{"formula": "Nb3Co4Zn", "sg": "R-3m, No. 166", "xc": "PBEsol+DMFT", "calculated band gap [eV]": 0.00}
{"formula": "WMoRuPt", "sg": "Pmmm, No. 47", "xc": "r2SCAN meta-GGA", "density [g/cc]": 16.08, "average nearest-neighbour interatomic distance [Å]": 2.754, "lattice parameter a [Å]": 3.891, "b-axis length [Å]": 3.898, "c [Å]": 3.922, "avg. NN distance at the W site (12 neighbors) [Å]": 2.760}
{"formula": "Sr4S3Se", "sg": "Pm-3m, No. 221", "xc": "PET-OMAD-S (machine-learned potential)", "Voigt–Reuss–Hill shear modulus [GPa]": 30.76, "Hill-averaged Young's modulus [GPa]": 76.13, "C11 [GPa]": 112.2, "C12 [GPa]": 16.40, "C44 [GPa]": 22.69, "ν_VRH": 0.237}
{"formula": "Lu4O", "sg": "Pm-3m, No. 221", "xc": "DFT-LDA", "bulk modulus B [GPa]": 84}
{"formula": "ScPt2Pb", "sg": "Fm-3m", "case": "on the lattice of ScCo2Pb", "xc": "DFT (PBEsol)", "DOS within ~0.2 eV of EF [states/eV per atom]": 0.450, "Fermi-surface average of vF [10⁵ m/s]": 6.574}
{"formula": "Cs2MoOBr5", "sg": "I4mm, No. 107", "case": "-1.5% biaxial strain in the (001) plane", "xc": "r2SCAN meta-GGA", "softest optical mode frequency at q = 0 (negative if unstable) [cm^-1]": 14.04}
{"formula": "TiPTe", "sg": "Immm, No. 71", "xc": "r2SCAN meta-GGA", "remark": "without LO-TO splitting", "top zone-centre optical mode [cm^-1]": 320}
{"formula": "SrRuTeO6", "sg": "P312", "case": "-2.4% uniaxial strain along [0001]", "xc": "BEEF-vdW", "calculated band gap [eV]": 0.00}
{"formula": "Na2AcLaSe4", "sg": "P2/m, No. 10", "xc": "r2SCAN+SOC", "calculated band gap [eV]": 2.53}
{"formula": "HfZr2SnO8", "sg": "P-42m", "xc": "DFT (PBEsol)", "E_f [eV per atom]": -3.04}
{"formula": "L12 TiRh3", "case": "-1.5% uniaxial strain along [111]", "xc": "r2SCAN meta-GGA", "softest optical mode frequency at q = 0 (negative if unstable) [cm^-1]": 167.8}
{"formula": "YAlSi2O7", "sg": "C2, No. 5", "xc": "HSE06+BSE", "real part of the complex refractive index at 589 nm with excitonic effects": 1.825}
{"formula": "GaSb3Se4Te2", "sg": "R3m, No. 160", "case": "+1.6% biaxial strain in the (0001) plane", "xc": "r2SCAN+rVV10", "strain perpendicular to the (0001) plane [%]": -1.823}
{"formula": "Ba2In2O5", "sg": "C2/m, No. 12", "xc": "DFT (PBEsol)", "softest optical mode frequency at q = 0 (negative if unstable) [cm^-1]": 83.89, "average high-frequency dielectric constant": 4.600, "average κL at 300 K [W/mK]": 2.462, "isotopically pure lattice thermal conductivity κ_pure at 300 K, averaged over x, y and z [W/mK]": 2.463, "mean long-wavelength refractive index": 2.145}
{"formula": "Cs2ZrCl6", "sg": "P-3m1, No. 164", "case": "+1.5% uniaxial strain along [1-100]", "xc": "MS1", "average volume per atom [A^3/atom]": 33.4, "measured": "unstrained Cs2ZrCl6 (Fm-3m): volume = 31.50 Å³/atom (diffraction)"}
{"formula": "BaSbAs", "sg": "Amm2, No. 38", "xc": "DFT-LDA", "average volume per atom [A^3/atom]": 30.4}